Computed values

V (Im-3m) / rev-vdW-DF2 / mean atomic volume: 13.2 Å³/atom; vs lab value: volume 13.85 Å³/atom (300 K, diffraction)
Mg4ZnSe5 (R3m) / SevenNet-l3i5 (machine-learned potential) / mean atomic volume: 26.4 Å³/atom
K2TlAsCl6 (R3), -0.8% biaxial strain in the (11-20) plane / r2SCAN meta-GGA / mean atomic volume: 31.3 Å³/atom
Zn2OSe (P3m1), 1 GPa / DFT (PBEsol) / mean atomic volume: 16.5 Å³/atom
Zr6InAl (Pm-3) / HSE06 hybrid DFT / mean atomic volume: 21.8 Å³/atom
Sr3BaS4 (Cmmm) / MACE-MPA-0 (machine-learned potential) / mean atomic volume: 29.4 Å³/atom
TaRuAs (F-43m), (111) plane strained biaxially by +1.5% / PET-OMat-S (machine-learned potential) / mean atomic volume: 18.0 Å³/atom
CdPbF6 (R-3) / TPSS / mean atomic volume: 12.5 Å³/atom